Computed values

[revPBE+D3] Zn₃SSeTe (space group P3m1): theoretical VBM–CBM gap = 0.68 eV
[PBEsol+D3] zinc monosulfide (space group P3m1), uniaxial [1-100] strain of +2.4%: theoretical VBM–CBM gap = 2.15 eV; vs experiment: unstrained ZnS (cubic, F-43m): band gap = 3.68 eV (298 K)
[DFT (PBE)] CaMnBi2 (space group P4/nmm), -3% biaxial strain in the (110) plane: theoretical VBM–CBM gap = 0.00 eV; vs experiment: unstrained CaMnBi2 (P4/nmm): band gap = 0 eV (a metal, no gap)
[HSE06@PBE] 3R-tungsten(IV) sulfide: theoretical VBM–CBM gap = 1.38 eV; vs experiment: optical gap = 2.07 eV (3R)
[HSE06 hybrid DFT] YSc6GaN8 (space group Pm): theoretical VBM–CBM gap = 1.09 eV
[DFT-LDA] ZrHf₃O₈ (space group Amm2): theoretical VBM–CBM gap = 4.34 eV
[DFT (PBE)] Al₃InO₆ (space group R3), biaxial ε_∥ = +2.4%, (0001) plane: theoretical VBM–CBM gap = 3.37 eV
[DFT-LDA] GaLaTe₃ (space group P3m1): theoretical VBM–CBM gap = 0.30 eV
[optB86b-vdW] AlGaN2 (space group P3m1), -1.5% uniaxial strain along [1-100]: theoretical VBM–CBM gap = 2.77 eV
[r2SCAN meta-GGA] YScTa2O8 (space group P2), +0.75% biaxial strain in the (010) plane: theoretical VBM–CBM gap = 4.66 eV
[revPBE] CoNi3W8 (space group Pm-3m): theoretical VBM–CBM gap = 0.00 eV
[HSE06@PBE] 4H-gallium monoselenide, biaxial ε_∥ = -2.4%, (0001) plane: theoretical VBM–CBM gap = 1.91 eV; vs experiment: GaSe (P63mc): band gap = 2.3 eV (film, 3 layers, 77 K, scanning tunnelling spectroscopy)
[PBEsol+D3(BJ)] monoclinic indium digermanate, uniaxial [010] strain of +2%: theoretical VBM–CBM gap = 1.95 eV; vs experiment: unstrained In2Ge2O7 (C2/m): band gap = 4.43 eV
[HSE03] Ru₃CaSr₂O₉ (space group P4/mmm): theoretical VBM–CBM gap = 0.00 eV
[DFT (PBEsol)] delafossite CuScO₂ (space group R-3m), uniaxial [0001] strain of +1.2%: theoretical VBM–CBM gap = 2.18 eV; vs experiment: unstrained CuScO2 (3-layer polytype, R-3m): optical gap = 3.88 eV (powder, UV-vis absorption spectra)
[HSE06@PBE] Mg₂STe (space group P3m1): theoretical VBM–CBM gap = 2.16 eV
[DFT-LDA] A15 GaMo₃ (space group Pm-3n), under 4.5 GPa: theoretical VBM–CBM gap = 0.00 eV; vs experiment: GaMo3 (Pm-3n) at ambient pressure: band gap = 0 eV (a metal, no gap)
[MS2] SnReS3Se (space group P3m1): theoretical VBM–CBM gap = 0.00 eV
[optB88-vdW] NiMn (space group Amm2): theoretical VBM–CBM gap = 0.00 eV; vs experiment: NiMn (L1_0, P4/mmm): band gap = 0 eV (a metal, no gap)
[PBE0@PBE] WSSe (space group P-6m2), +4.5% biaxial strain in the (0001) plane, other dimensions held: theoretical VBM–CBM gap = 1.22 eV; vs experiment: WSSe (P3m1): optical gap = 1.89 eV (film, 1 layer, 4 K, reflectance contrast and photoluminescence)
[DFT (PBE)] disilicon dinitride oxide (space group Cmc2₁), under 10 GPa: theoretical VBM–CBM gap = 5.49 eV
[DFT (PBE)] 3R-CuYO₂: theoretical VBM–CBM gap = 2.66 eV; vs experiment: CuYO2 (phase not stated): optical gap = 3.5 eV
[RPBE] Nb₄C₃Hf (space group P6₃/mmc), biaxial ε_∥ = +1.5%, (0001) plane: theoretical VBM–CBM gap = 0.00 eV
[DFT (PBE)] BST 50/50 (space group Pm): theoretical VBM–CBM gap = 2.31 eV; vs experiment: BaSrTi2O6 (alloy, Pm-3m): band gap = 3.46 eV (film, optical absorption edge)